DFT results

Si11Sn (space group R3), +4.5% biaxial strain in the (0001) plane / LDA / volume: 22 Å³/atom
Ge6PbSi (space group Amm2), +0.8% uniaxial strain along [010] / GFN1-xTB (tight binding) (remark: doubtful: the k-mesh, or the interpolation on it, may be too coarse) / density of states within about 0.2 eV of the Fermi level: 0.061 states/eV per atom
3R-indium monoselenide, +1% biaxial strain in the (0001) plane / PBE+D3(BJ) / energy relative to the unstrained cell: 1.321 meV/atom / mean in-plane stress, positive in tension: 0.717 GPa
PdRuSi (space group P-62m) / r2SCAN+rVV10 / net moment: 0.2 μB/atom
CaF2-type cobalt disilicide, -4.5% biaxial strain in the (001) plane / AM05 (remark: without LO-TO splitting) / top optical phonon: 414 cm-1
Cd3MgO8Zn4 (space group P3m1) / MACE-MPA-0 (machine-learned potential) / shear modulus (Hill average): 29.34 GPa / Young's modulus (Hill average): 80.60 GPa / elastic constant C11: 144.3 GPa / elastic constant C12: 85.18 GPa / elastic constant C13: 81.56 GPa / elastic constant C33: 172.2 GPa
VTe2 (vanadium ditelluride), isolated sheet / PBEsol / ionization energy: 5.2 eV
Ni2SbW (space group Fm-3m) / PET-OMat-S (machine-learned potential) / lowest optical phonon at the zone centre (negative if imaginary): 94.36 cm⁻¹
Fe6NbSn6 (space group P6/mmm) / vdW-DF-cx / theoretical band gap: 0.0 eV
rock-salt HgTe (space group Fm-3m) / PBE+D3(BJ) (remark: doubtful: it includes the strain energy of another functional's geometry) / energy of formation: -0.1 eV/atom; vs experiment: HgTe (cubic, F-43m): formation enthalpy -32.2 kJ/mol (298 K)
Ti3C2Ge (space group P63/mmc), +0.75% biaxial strain in the (0001) plane / PBE / density of states within about 0.4 eV of the Fermi level: 0.306 states/eV per atom
AlBP2 (space group C2/m) / rev-vdW-DF2 / shortest distance from B to its first shell of neighbours: 1.931 Å / longest distance from B to its first shell of neighbours: 2.195 Å
ordered SnS0.5Se1.5 (space group P-6m2) / LDA (remark: doubtful: it relaxed to a cell whose proportions differ from the given one's by over 8%) / density of states within about 0.4 eV of the Fermi level: 0.451 states/eV per atom
Ge3Sc2Se6 (space group R3m) / LDA / density of states within about 0.4 eV of the Fermi level: 0.209 states/eV per atom
ordered Ga0.75Al0.25P (space group Cm) / PBEsol / hole mass (harmonic mean over directions): 0.238 m_e
ClLi4P (space group R-3m), -4.5% biaxial strain in the (0001) plane, other dimensions held / PBEsol / lowest optical phonon at the zone centre (negative if imaginary): 92.61 cm⁻¹
S5Te3V2W2 (space group Cm), +2.4% biaxial strain in the (100) plane / r2SCAN+D3(BJ) / lattice constant a: 25.48 Å / lattice constant b: 3.395 Å / lattice constant c: 5.868 Å / density: 6.690 g/cm³ / mean distance to the nearest neighbour: 2.459 Å / shortest distance from Te to its first shell of neighbours: 2.710 Å
CdSb2 (space group Pna2_1) / PBE / lowest optical phonon at the zone centre (negative if imaginary): 28.87 cm⁻¹
Sr2PbMgNb2O9 (space group P-3m1), at 15 GPa / PET-OMat-S (machine-learned potential) / volume: 12 Å³/atom
Cu3O4Zn (space group I4mm) / PBE+D3(BJ) / energy of formation: -0.5 eV/atom
Ba2O6SnTi (space group Fm-3m) / LAK (remark: doubtful: it includes the strain energy of another functional's geometry) / energy of formation: -3.0 eV/atom
F12PtRb4Ti (space group P-3m1) / PBEsol / lattice constant a: 5.911 Å / lattice constant c: 9.569 Å / density: 4.661 g/cm³ / mean distance to the nearest neighbour: 2.145 Å
SiC (silicon carbide) (space group P3m1) / vdW-DF-cx (remark: doubtful: it includes the strain energy of another functional's geometry) / energy of formation: 0.5 eV/atom; vs experiment: SiC (cubic, beta, F-43m): formation enthalpy -65.3 kJ/mol (298.15 K)
α-gallium nitride, +1.5% biaxial strain in the (0001) plane / PET-OMat-S+D3(BJ) (machine-learned potential) / volume: 12 Å³/atom; vs experiment: unstrained GaN (P63mc): volume 11.52 Å³/atom (diffraction)
cubic lanthanum aluminate, +1.6% uniaxial strain along [111] / SCAN / theoretical smallest direct gap: 4.049 eV; vs experiment: unstrained LaAlO3 (perovskite, R-3c): band gap 5.6 eV
wurtzite InAs (space group P63mc), -3% biaxial strain in the (0001) plane, other dimensions held / HSE06 / theoretical band gap: 0.7 eV; vs experiment: InAs (wurtzite, P63mc): band gap 0.48 eV (nanostructure, 10 K, polarized photocurrent spectroscopy)
Pt3Si4Ti (space group Pm), -2.25% biaxial strain in the (001) plane, other dimensions held / WC / density of states within about 0.2 eV of the Fermi level: 0.552 states/eV per atom
Ga4Mn (space group Im-3m), +3.6% biaxial strain in the (001) plane, other dimensions held / PBEsol / mean distance to the nearest neighbour: 2.447 Å / shortest distance from Mn to its first shell of neighbours: 2.447 Å / longest distance from Mn to its first shell of neighbours: 2.447 Å
Hf2SnSe6 (space group Immm) / PBE / longest distance from Se to its first shell of neighbours: 3.091 Å
SrPbZr2O6 (space group Pmm2) / mBJ / theoretical band gap: 4.3 eV
In2Ga2Se3Te (space group P3m1) / PBE+D3(BJ) / energy of formation: -0.4 eV/atom
K3SbNb2O9 (space group P4/mmm) / SevenNet-0 (machine-learned potential) (remark: without LO-TO splitting) / top optical phonon: 773 cm-1